First-principles data

Crystal	Symmetry	System	Method	Remark	Average volume per atom [Å³/atom]	measured
AlBP₂	P-4m2	-	DFT-r2SCAN	-	15.9	-
MnCd₂O₄	Fmmm	under 7.5 GPa	DFT (LDA)	-	10.6	-
wurtzite ZnTe	-	-	PET-MAD-S 1.6 (machine-learned potential)	-	28.5	volume = 27.59 Å³/atom (diffraction)
H2O	Cmc21	-	rev-vdW-DF2	-	9.7	volume = 10.72 Å³/atom (diffraction)
Nb₃HfSi₃Ge	Pm	-	DFT-PBE	-	16.3	-
SnHgAg₂	F-43m	-	PET-MAD-S 1.6 (machine-learned potential)	-	21.2	-
beta-SiC	-	(001) biaxial strain, ε = +1%	PET-MAD-S 1.6+D3(BJ) (machine-learned potential)	-	10.4	unstrained SiC (F-43m): volume = 10.35 Å³/atom (diffraction)
AlCu₂Ni	R-3m	uniaxial [0001] strain of +2.25%	EAM (force field)	-	12.9	-
TlSbHf₂O₆	Amm2	-	MACE-MPA-0 (machine-learned potential)	-	14.6	-
Na5AuO2S	P4/mmm	-0.8% biaxial strain in the (001) plane	DFT-PBE	-	19.8	-
VTi₃C₂N₂	R3m	(0001) biaxial strain, ε = -3%	DFT-r2SCAN	-	9.2	-
NiAs-type ZrTe	-	-	DFT (LDA)	-	22.8	volume = 22.75 Å³/atom (diffraction)
Zn₃PbS₄	P3m1	-	MACE-MPA-0 (machine-learned potential)	-	23.2	-
Hg₅STe₄	R3m	-	MACE-MPA-0 (machine-learned potential)	-	35.1	-
In₃Ag₅Sb₄	Pmm2	(001) biaxial strain, ε = -0.8%	DFT-PBEsol	-	22.6	-
Ge₂SbGaTe₅	P3m1	-	rVV10	-	30.0	-
AlGaInSb₃	Imm2	-	SevenNet-0 (machine-learned potential)	-	32.3	-
AuBr	Fm-3m	-	r²SCAN+D3(BJ)	-	23.5	AuBr (I41/amd): volume = 27.85 Å³/atom (diffraction)
marcasite-type RuAs₂	-	-	DFT-r2SCAN	-	16.9	volume = 16.61 Å³/atom (diffraction)
AlInPSb	R3m	-	DFT-r2SCAN	-	27.4	-
W₄S₅Te₃	P3m1	uniaxial [1-100] strain of +2%	PBE+D3(BJ)	-	20.0	-
PtLi₂	P6/mmm	-	DFT-r2SCAN	-	13.5	volume = 13.52 Å³/atom (diffraction)
MoSTe	F-43m	-	SevenNet-0 (machine-learned potential)	-	23.9	-
ZrHfO₄	P-4m2	(001) biaxial strain, ε = +1%	WC	-	11.2	-
Hf₂N	P4₂/mnm	uniaxial [001] strain of +3%	DFT-PBE	-	15.7	-
Cs2PbHgBr6	P4/mmm	at 3 GPa	DFT-PBE	-	35.7	-
AlYO₃	Imma	under 2 GPa	DFT-PBEsol	-	10.0	AlYO3 (P63/mmc) at ambient pressure: volume = 12.34 Å³/atom (diffraction)
Nb2VN3	P-6m2	-	DFT-PBEsol	-	9.9	-
Fe₃V₃C₄	Amm2	-	DFT-PBE	-	9.2	-
Nb₂ZnCdS₇	C2	(001) biaxial strain, ε = +0.75%	DFT-PBEsol	-	23.3	-
Hg₃ScC	Pm-3m	-	DFT-PBE	-	21.0	-
SnAl₂	I4/mmm	-	PET-OMAD-S (machine-learned potential)	doubtful: it relaxed to a cell whose proportions differ from the given one's by over 8%	19.9	-